HfLi8O6 (R-3, #148) (-1% biaxial strain in the (0001) plane) was studied in PBE, where its strain normal to the (0001) plane equals 0.603 %. Pt2MoTaSe8 (P-6m2, #187) (+1.6% uniaxial strain along [1-100], other dimensions held) was studied in GFN1-xTB (tight binding) (remark: doubtful: it relaxed to a cell whose proportions differ from the given one's by over 8%), where its calculated band gap equals 0.00 eV. Within PBE, CuSnCd2O4 (P4mm, #99) is found to have a density of states within about 0.2 eV of the Fermi level of 0.150 states/eV per atom. A two-dimensional crystal of SnTiS4 (on the lattice of ZrSnS4) was studied in WC, where its electron affinity equals 6.40 eV. Within PBE, Ru2CaPbO6 (I-42m, #121) (-3% uniaxial strain along [100]) is found to have a lattice constant c of 8.090 Å, a density of 7.523 g/cm³, a mean distance to the nearest neighbour of 2.096 Å, a shortest distance from O to its first shell of neighbours of 1.992 Å, a longest distance from O to its first shell of neighbours of 2.025 Å and a mean transverse strain of 1.026 %. YN (P63/mmc) (started as NiAs type) was studied in WC, where its calculated band gap equals 0.22 eV. Experimentally, YN (Fm-3m) has a band gap of 1.5 eV. Within PBEsol, cubic lead titanium oxide is found to have a calculated smallest direct gap of 1.561 eV. Within SevenNet-0 (machine-learned potential), AlCuHf2 (P3m1, #156) is found to have an elastic constant C44 of 18.24 GPa, a Poisson's ratio (Hill average) of 0.422, a longitudinal speed of sound in a polycrystal of 3.095 km/s, a transverse speed of sound in a polycrystal of 1.135 km/s and an elastic Debye temperature of 145.1 K. HfTiO4 (hafnium titanate) (P-421m, #113) was studied in PBE0, where its calculated smallest direct gap equals 4.756 eV. NiHgAs (P4/nmm, #129) (at 1.5 GPa) was studied in PBE+SOC (remark: doubtful), where its density of states within about 0.2 eV of the Fermi level equals 0.590 states/eV per atom. MoW3S8 (P-6m2, #187) was studied in r2SCAN+D3(BJ)-ATM+SOC, where its hole mass (harmonic mean over directions) equals 0.717 m_e. ScBN2 (R3m) (on the lattice of InBN2) was studied in PBE (remark: without LO-TO splitting), where its highest zone-center phonon equals 941 cm⁻¹. NaAuF4 (sodium tetrafluoroaurate) (I4/mcm, #140) was studied in HSE06@PBE, where its calculated smallest direct gap equals 4.112 eV. Within WC, Fe4Ni (Fmmm) is found to have a density of states within about 0.2 eV of the Fermi level of 1.035 states/eV per atom, a spin polarisation near the Fermi level of 2.36 % and a largest spin moment on one atom of 2.431 μB. AlGaO3 (Cm, #8) was studied in LDA, where its calculated band gap equals 3.09 eV. In experiments on AlGaO3 (alloy, R-3c), the band gap is 6.45 eV (film, XPS energy-loss onset). ReTiS2Te2 (P-6m2, #187) was studied in PBE+D3(BJ), where its density of states within about 0.2 eV of the Fermi level equals 0.910 states/eV per atom. Within PET-MAD-S 1.6 (machine-learned potential), InGa3Sb4 (Pm) is found to have a bulk modulus of 46 GPa. antifluorite potassium telluride (+5.4% shear strain between [001] and [110]) was studied in PBE, where its calculated band gap equals 2.08 eV. HgMnSSe (P3m1, #156) (at 2 GPa) was studied in PET-OMat-S (machine-learned potential), where its volume equals 25.4 Å³ per atom. Within rigid-ion Morse (force field), SnMgSiO5 (Amm2, #38) (+1.6% uniaxial strain along [001]) is found to have an energy relative to the unstrained cell of 1.432 meV/atom and a uniaxial stress, positive in tension of 2.494 GPa. A two-dimensional crystal of Ta2PdS5Se (+2% uniaxial strain along a shortest lattice vector) was studied in PBEsol, where its density of states within about 0.2 eV of the Fermi level equals 0.164 states/eV per atom, its energy relative to the unstrained cell equals 4.162 meV/atom and its uniaxial stress, positive in tension equals 1.980 N/m. InAlAsBi (Pmm2, #25) (-3% biaxial strain in the (100) plane) was studied in PBEsol, where its calculated band gap equals 0.00 eV. Within PBE, a sheet of TiBr3 (-1.5% uniaxial strain along a shortest lattice vector) is found to have a density of states within about 0.2 eV of the Fermi level of 0.420 states/eV per atom, a spin polarisation near the Fermi level of 99.88 %, a largest spin moment on one atom of 0.737 μB, an energy relative to the unstrained cell of 0.728 meV/atom and a uniaxial stress, positive in tension of -0.412 N/m. Within PBE, Ir2NiSi6 (P-3m1) is found to have a density of 7.538 g/cm³, a mean distance to the nearest neighbour of 2.419 Å, a lattice constant a of 3.987 Å, a lattice constant c of 9.786 Å and a mean distance from the Ir site to its 8 nearest neighbours of 2.464 Å. Within PBEsol, hexagonal molybdenum phosphide is found to have a lowest optical phonon at the zone centre (negative if imaginary) of 410.0 cm⁻¹. A sheet of W2S3Se was studied in PBEsol (remark: doubtful), where its electron affinity equals 3.51 eV. Within PBEsol, RbLiS2 (P3m1) is found to have a density of 2.494 g/cm³, a mean distance to the nearest neighbour of 2.599 Å, a lattice constant a of 4.779 Å, a lattice constant c of 10.54 Å and a mean distance from the Rb site to its 6 nearest neighbours of 3.157 Å. Within PBE, Ga4AsSb3 (Amm2, #38) (-1% uniaxial strain along [010]) is found to have a volume of 28.3 Å³ per atom. Within PET-MAD-S 1.6 (machine-learned potential), BiTe (bismuth monotelluride) (R-3m, #166) (remark: doubtful: it relaxed to a cell whose proportions differ from the given one's by over 8%) is found to have a volume of 33.6 Å³ per atom. When BiTe (P-3m1) is measured, the volume is 33.89 Å³/atom (diffraction). Cs6CoZnCl10 (I-42m) (-0.8% uniaxial strain along [110]) was studied in PBEsol, where its lattice constant a equals 9.089 Å, its lattice constant c equals 14.35 Å, its density equals 3.577 g/cm³, its mean distance to the nearest neighbour equals 2.768 Å, its shortest distance from Cl to its first shell of neighbours equals 2.220 Å and its longest distance from Cl to its first shell of neighbours equals 3.587 Å. Within PBEsol, K3B2Nb3O12 (P31m) (+2.4% biaxial strain in the (0001) plane) (remark: doubtful) is found to have a hole mass (harmonic mean over directions) of 1.976 m_e and an energy relative to the unstrained cell of 15.45 meV/atom. Within PBEsol, MoWO4 (Cm, #8) (at 3 GPa) is found to have a calculated smallest direct gap of 1.312 eV.